{"formula": "SrTi2SnO6", "sg": "P4/mmm", "case": "at 1.5 GPa", "xc": "r²SCAN", "atomic volume [Å^3/atom]": 12}
{"formula": "Sr2TiCoO6", "sg": "P4/mmm", "case": "+4.5% strain applied along the [001] axis", "xc": "CHGNet 0.3.0 (machine-learned potential)", "atomic volume [Å^3/atom]": 12}
{"formula": "ordered WNbS3.5Se0.5", "sg": "Pm", "xc": "r2SCAN+D3(BJ)", "atomic volume [Å^3/atom]": 19}
{"formula": "MoNbS2Se2", "sg": "P-6m2", "xc": "PBE+D3(BJ)", "atomic volume [Å^3/atom]": 19}
{"formula": "PbZnSeTe", "sg": "R3m", "xc": "LDA", "atomic volume [Å^3/atom]": 31}
{"formula": "KO4Cl", "sg": "F-43m", "xc": "PBE", "atomic volume [Å^3/atom]": 19, "observed": "volume 17.37 Å³/atom (diffraction)"}
{"formula": "Co3Ni2Si10", "sg": "Immm", "case": "+2% biaxial strain parallel to (001)", "xc": "PBEsol", "atomic volume [Å^3/atom]": 13}
{"formula": "HfVO4", "sg": "I-4m2", "xc": "PBE", "atomic volume [Å^3/atom]": 13}
{"formula": "RuCo5", "sg": "P-3m1", "case": "-2.4% biaxial strain parallel to (0001)", "xc": "PBE", "atomic volume [Å^3/atom]": 11}
{"formula": "ordered GeSe0.75Te0.25", "sg": "Pm", "xc": "LDA", "remark": "doubtful: it relaxed to a cell whose proportions differ from the given one's by over 8%", "atomic volume [Å^3/atom]": 23}
{"formula": "Ag4Cu3In3", "sg": "Amm2", "case": "at 20 GPa", "xc": "PET-OMat-S (machine-learned potential)", "atomic volume [Å^3/atom]": 15}
{"formula": "ScB7N8", "sg": "Cm", "xc": "PBE+D3(BJ)", "atomic volume [Å^3/atom]": 9}
{"formula": "LiPd", "sg": "P-6m2", "xc": "revTPSS", "atomic volume [Å^3/atom]": 14, "observed": "volume 13.70 Å³/atom (diffraction)"}
{"formula": "Pd6Si2Ge", "sg": "P-6", "xc": "PBEsol", "atomic volume [Å^3/atom]": 14}
{"formula": "Sc2YN3", "sg": "Immm", "xc": "r²SCAN", "atomic volume [Å^3/atom]": 13}
{"formula": "nickel chromate", "sg": "Cmcm", "xc": "PBE", "remark": "doubtful", "atomic volume [Å^3/atom]": 12, "observed": "volume 11.51 Å³/atom (diffraction)"}
{"formula": "ordered Zr0.25Ti0.75O2", "sg": "P2", "xc": "PBE", "atomic volume [Å^3/atom]": 11}
{"formula": "Bi2Te2Se", "sg": "R-3m", "case": "-4.5% biaxial strain parallel to (0001)", "xc": "PBE+D3(BJ)", "atomic volume [Å^3/atom]": 30}
{"formula": "Cs2MgH2F2", "sg": "I4/mmm", "case": "+3% strain applied along the [001] axis", "xc": "LDA", "atomic volume [Å^3/atom]": 18}
{"formula": "Sr2BiNbO6", "sg": "P4/mmm", "xc": "PBE", "atomic volume [Å^3/atom]": 16}
{"formula": "ZnCd2WN4", "sg": "Pc", "case": "-0.75% biaxial strain parallel to (001)", "xc": "PBEsol", "atomic volume [Å^3/atom]": 14}
{"formula": "ZrPCl", "sg": "P-4m2", "case": "at 1 GPa", "xc": "LDA", "atomic volume [Å^3/atom]": 20}
{"formula": "VTiSi4", "sg": "Amm2", "xc": "LDA", "atomic volume [Å^3/atom]": 13}
{"formula": "ordered Ge0.75Si0.25", "sg": "P-4m2", "xc": "GFN1-xTB (tight binding)", "atomic volume [Å^3/atom]": 24}